Task: estimate the hybrid DFT (HSE06) result for CuNi2(HPO4)2(OH)2 (space group No. 14).
Answer: theoretical bandgap energy 4.04 eV

Measurements on Ag2Te (P21/c) find a band gap of 0.01 eV (absorption derived from THz-to-UV reflectivity).
Q: What does hybrid DFT (HSE06) give for antifluorite Ag2Te?
A: The theoretical bandgap energy is 0.06 eV.

Task: estimate the r²SCAN+rVV10 result for Hg3Zn2Te5 (space group No. 44).
Answer: theoretical bandgap energy 0.28 eV

Q: What does hybrid DFT (HSE06) give for RaBa2Br6 (space group I4/mmm)?
A: The theoretical bandgap energy is 5.67 eV.

Task: estimate the hybrid DFT (HSE06) result for Ti4Ru7Sn4 (space group No. 215).
Answer: theoretical bandgap energy 0.00 eV

Task: estimate the DFT (r2SCAN) result for Cs3CuF5 (space group No. 127).
Answer: theoretical bandgap energy 1.98 eV

Task: estimate the an optimally tuned hybrid result for K3VO4 (space group P-1).
Answer: theoretical bandgap energy 7.27 eV

Q: What does hybrid DFT (HSE06) give for CsHgAsS4 (space group I-4)?
A: The theoretical bandgap energy is 2.93 eV.